First-principles data

When the (10-10) MoN2Ti surface in P-3m1 (4.9 Å thick film) is calculated with PBEsol, the calculated band gap is 0.00 eV.
We ran PBE on NiAs-type VP in P63/mmc and found that its volume is 13.4 Å³/atom. In experiments on VP (P63/mmc), the volume is 13.62 Å³/atom (diffraction).
When the (1 0 0) AuCu2Sn surface in Ama2 (6.5 Å thick film) is calculated with PET-OMAD-S (machine-learned potential), the surface energy is 0.97 J/m2.
When the (001) surface of TiAl2 in I41/amd (18.1 Å film) is calculated with PBE (remark: doubtful: it includes the strain energy of another functional's geometry), the surface energy is 1.67 J/m2.
When a 2D sheet of GaS is calculated with HSE06@PBE, the calculated band gap is 3.34 eV.
When the (0 0 1) GePtRuSi surface in P2_1 (9.8 Å thick film) is calculated with PBE, the work function is 4.40 eV.
When C3NNb4 in P-6m2 is calculated with PBE, the density of states within about 0.4 eV of the Fermi level is 0.650 states/eV per atom.
We ran LDA on a 2D sheet of S3SeW2 in Cm (3 monolayers) (remark: doubtful) and found that its ionization energy is 4.74 eV.